Computed values

DFT-r2SCAN predicts that intermetallic VMnRuAl (F-43m, No. 216) has a net magnetization of 0.25 μ_B/atom.

DFT-r2SCAN predicts that SrGe2O5 (Cmce) has an electron DOS effective mass of 0.32 m0, a N_c at 300 K of 4.5e+18 cm^-3, a spacing of the two lowest CBs of 0.73 eV, a hole eff. mass of 2.2 m0, a density of states effective mass of holes of 3.8 m0 and a 300 K effective density of valence-band states N_V of 1.8e+20 cm^-3.

r2SCAN+rVV10 shifted to the HSE06 gap predicts that C9H13CuIN9S3 (P-1, No. 2) has a n(589 nm) at 30° from the a axis of 1.89, a refractive index n for 589 nm light polarised at 33° to the c axis of 2.01 and an index of refraction at 23° to the b-axis for a wavelength of 589 nm of 2.09.

DFT-r2SCAN predicts that KGe3SbO9 (P-6c2, No. 188) has an E above hull of 19 meV atom⁻¹, an energy of cohesion of 4.71 eV atom⁻¹, a crystal density of 4.10 g/cc and a DFT+SOC formation energy of -1.808 eV atom⁻¹.

r2SCAN+rVV10 gives lanthanum yttrium selenide (La3YSe6) (P21/c, No. 14) a m_e* of 1.80 m0.

DFT-HSE06 gives lithium cadmium uranium sulfide (Li2CdUS4) (P2/m, No. 10) a computed E_gap of 2.31 eV.

r2SCAN+rVV10 predicts that C20H12FeN8Pt (P-1, No. 2) has an atomic volume of 10.8 Å3/atom. Experiment gives it a volume of 11.27 Å³/atom (200 K, diffraction).

DFT-r2SCAN predicts that intermetallic LaPtAl3 (Pnma, No. 62) has a formation enthalpy of -0.88 eV atom⁻¹.

r2SCAN+U gives magnesium nickel gallium oxide (MgNiGa4O8) (R3m, No. 160) a first-order pressure coefficient of the electronic gap of 26.1 meV/GPa, a computed dE_g/d ln V of -5.08 eV, a computed V(∂E_g^dir/∂V) of -5.07 eV, a logarithmic volume derivative of the magnetic moment of 0.01 and a modulus of hydrostatic compression of 194 GPa.

DFT-r2SCAN predicts that Nb2ZnAl3 (P63/mmc) has a wavelength of the reflectance dip of 390 nm and a R_min at the reflectivity dip of 45 %.

DFT-r2SCAN gives strontium manganese nickel germanide (Sr2MnNi3Ge4) (P-4m2, No. 115) a Mn quadrupolar coupling constant C_Q (absolute value) of 15.0 MHz and a Mn NQR frequency ν_NQR (highest line) of 4.51 MHz.

r2SCAN+rVV10 gives potassium silver cadmium selenide (KAgCdSe2) (Cmme, No. 67) a mean Bader charge on potassium atoms of 0.84 e, a mean Bader charge on silver atoms of 0.16 e, a mean Bader charge on cadmium atoms of 0.74 e and a mean Bader charge on selenium atoms of -0.87 e.

r2SCAN shifted to the HSE06 gap predicts that cesium sodium technetium fluoride (CsNaTcF6) (P-31c, No. 163) has a n(0) of 1.44, an ε_∞ of 2.08, a real part of the complex refractive index at 589 nm of 1.45, a static electronic birefringence of 0.003, a Δn(589 nm) of 0.004 and an Abbe number of 60.

DFT-r2SCAN predicts that cobalt germanide (Co3Ge7) (Im-3m, No. 229) has an ε_2 at 3 eV excluding the intraband (Drude) term of 24 and an ε_2 at 5 eV excluding the intraband (Drude) term of 16.

DFT-r2SCAN gives Zr12AgIn3 (P4/mmm) a spectral width of the hyperbolic regime of 0.00 eV and an average interband dielectric loss factor ε″ over the 800–2500 nm band of 52.

r2SCAN+U shifted to the HSE06 gap gives Na2V(CO3)(PO4) (P21, No. 4) a n(0) of 1.61, an ε_∞ of 2.61, a real part of the complex refractive index at 589 nm of 1.64, a static electronic birefringence of 0.080, a Δn(589 nm) of 0.081 and an Abbe number of 39.

r2SCAN+rVV10 predicts that olivine-type Ca2SnS4 has an average volume of calcium atoms by Bader partitioning of 13.6 Å³, an average volume of tin atoms by Bader partitioning of 18.7 Å³ and an average volume of sulfur atoms by Bader partitioning of 34.7 Å³.

DFT-r2SCAN gives iron copper antimonide (Fe3CuSb8) (P2/m, No. 10) a computed E_gap of 0.00 eV.

DFT-r2SCAN gives intermetallic Y3Co2Sn7 (Cmmm, No. 65) an ε_2 at 0.5 eV excluding the intraband (Drude) term of 38, an ε_2 at 0.75 eV excluding the intraband (Drude) term of 28, an ε_2 at 1 eV excluding the intraband (Drude) term of 27, an ε_2 at 1.25 eV excluding the intraband (Drude) term of 26, an ε_2 at 1.5 eV excluding the intraband (Drude) term of 27 and an ε_2 at 2 eV excluding the intraband (Drude) term of 25.

DFT-r2SCAN predicts that intermetallic AgAu6Sn2 (C2/m, No. 12) has a number of 5p electrons per tin atom in filled states of 2.7 and an occupied Sn 5p band centre relative to E_F of -3.81 eV.

r2SCAN+U predicts that CaV2O4 (R3m) has a net magnetization of 0.00 μ_B/atom.

DFT-r2SCAN predicts that TiP2S6 (Fdd2, No. 43) has a computed E_gap of 1.64 eV.

r2SCAN+rVV10 predicts that Y8Pt3AsTe4 (R-3m, No. 166) has an ω_p of 2.14 eV, a √⟨v_F²⟩ of 2.49 ×10⁵ m/s, a ρ_0λ product of 30.0 ×10⁻¹⁶ Ω m², a smallest intraband plasma frequency of 1.84 eV, a Drude plasma energy (maximum over directions) of 2.64 eV and a resistivity scaling figure of merit ρλ for the best axis of 23.1 ×10⁻¹⁶ Ω m².

DFT-r2SCAN gives YRh3Si7 (R-3c) a Re ε_r at 633 nm wavelength of 16 and an imaginary part of the dielectric constant at a wavelength of 633 nm of 18.